crystal; space group; case; functional; remark; result; measured
V3Cr; Immm; -; GGA-PBEsol; doubtful: two programs disagree under PBEsol; "shear modulus (VRH average) 36.95 GPa; Hill-averaged Young's modulus 104.8 GPa; ν_VRH 0.419; polycrystalline P-wave velocity 6.224 km s⁻¹; aggregate shear-wave velocity V_S 2.324 km s⁻¹; Debye temperature (elastic) 339.0 K"; -
CdGaSbTe; R3m; -; HSE; -; calculated lowest direct bandgap 0.603 eV; -
MgHgO2; No. 15; -; HSE; -; calculated band gap 3.22 eV; -
Nb2Ru; P-3m1; -; HSE12s; -; calculated band gap 0.00 eV; -
MnFeAgAl3; No. 139; -; GGA-PBEsol; -; "mixing energy relative to Fe2AgAl3 and Mn2AgAl3 in the P4/mmm structure 17.42 meV/atom; ν_VRH 0.331; polycrystalline P-wave velocity 5.821 km s⁻¹; aggregate shear-wave velocity V_S 2.927 km s⁻¹; Debye temperature (elastic) 412.9 K"; -
BaSrMgB2O6; No. 8; -; r²SCAN; -; mean bond length between the Mg site and its 6 nearest neighbours 2.110 Å; -
NiCu; No. 187; in the PdCu lattice; r²SCAN; -; net spin moment 0.31 μB/atom; -
Sr2ZrSnO6; Pm; -; LDA; -; electron effective mass m* 0.50 mₑ; -
PtRh4Au4; No. 139; -; LDA; -; net spin moment 0.22 μB/atom; -
Sr2K2NiO2S2; I4/mmm; -; r2SCAN+rVV10; -; net spin moment 0.21 μB/atom; -
In2AlSb3; Cm; -; rev-vdW-DF2; -; D(E) averaged from about 0.2 eV below to about 0.2 eV above E_F 0.423 states/eV per atom; -
Y2Sc3In2N7; R3m; -; r²SCAN; -; atomic volume 12.6 A^3/atom; -
SiGe4C; No. 8; -; SevenNet-l3i5 (machine-learned potential); doubtful: it relaxed to a cell whose proportions differ from the given one's by over 8%; heat of formation 0.32 eV atom⁻¹; -
Ti6O; P-31m; +3.6% uniaxial strain along [0001], other dimensions held; GGA-PBEsol; without LO-TO splitting; ω_max(Γ) 488 1/cm; -
Sr4NiPtCu2P4; No. 44; biaxial ε_∥ = +1%, (001) plane; r2SCAN+SOC; -; atomic volume 21.1 A^3/atom; -
InAl3N2As2; No. 156; -; PET-OMAD-S (machine-learned potential); -; incompressibility 96 GPa; -
Sc3CoNi2; No. 123; -; PBEsol+DMFT; -; "max. long-lived d moment (PM state) 0.288 μ_B; largest instantaneous d-shell moment m_inst 1.453 μ_B; quasiparticle mass renormalization 1.295"; -
Lu2PdAg; P4/mmm; +1.5% uniaxial strain along [110], other dimensions held; HSE; -; "strain-induced change in total energy 1.856 meV/atom; σ_uniaxial (tensile > 0) 1.910 GPa"; -
BiSBr; No. 186; -; HSE06+D3(BJ); -; calculated band gap 2.34 eV; BiSBr (Pnma): band gap = 1.95 eV (experimental value quoted from Springer Materials)
beta-Mg2Si; -; biaxial ε_∥ = +3%, (110) plane; GGA-PBEsol; -; "strain-induced change in total energy 14.47 meV/atom; half-trace of the in-plane stress tensor (compression negative) 3.461 GPa"; -
B11 TiAu; No. 129; +0.8% uniaxial strain parallel to [001]; rev-vdW-DF2; -; "D(E) averaged from about 0.2 eV below to about 0.2 eV above E_F 0.530 states/eV per atom; avg. Fermi velocity v_F 4.258 10⁵ m/s; strain-induced change in total energy 0.382 meV/atom; σ_uniaxial (tensile > 0) 0.922 GPa"; -
MgSnO2; No. 107; biaxial ε_∥ = +0.5%, (100) plane; LDA; -; min. optical phonon freq. at Γ (imag. as negative) 221.9 1/cm; -
Pd3Zn; No. 221; biaxial ε_∥ = -0.75%, (001) plane; r2SCAN-L; -; "D(E) averaged from about 0.2 eV below to about 0.2 eV above E_F 1.061 states/eV per atom; avg. Fermi velocity v_F 3.462 10⁵ m/s; strain-induced change in total energy -0.028 meV/atom; half-trace of the in-plane stress tensor (compression negative) -0.642 GPa"; -
Hf3PtSe8; No. 164; biaxial ε_∥ = +0.8%, (0001) plane; r2SCAN+D3(BJ); -; atomic volume 24.6 A^3/atom; -
Mg3Ge2ZnO6; Pm; -; rVV10; -; heat of formation -2.03 eV atom⁻¹; -
MgHg3O4; No. 215; -; HISS; -; min. optical phonon freq. at Γ (imag. as negative) 40.37 1/cm; -
Cs2Li2SeTe; No. 99; -; TPSSh; -; calculated lowest direct bandgap 3.136 eV; -
CuGaSTe; No. 24; -; PET-MAD-S 1.6 (machine-learned potential); doubtful; "isotropic average of the lattice thermal conductivity tensor at 300 K 6.626 W m⁻¹ K⁻¹; average κ_L at 300 K (isotopically pure) 6.723 W m⁻¹ K⁻¹"; -
Li2AgCl3; Immm; -; r2SCAN0; -; calculated band gap 5.16 eV; -
Ni2Zn2Ge; P-3m1; -; vdW-DF3-opt2; -; D(E) averaged from about 0.2 eV below to about 0.2 eV above E_F 0.438 states/eV per atom; -
CaRhZn; Imma; -; PET-OMAD-S (machine-learned potential); without LO-TO splitting; ω_max(Γ) 244 1/cm; -
Zr6AuGa; No. 200; -; r²SCAN; -; atomic volume 20.8 A^3/atom; -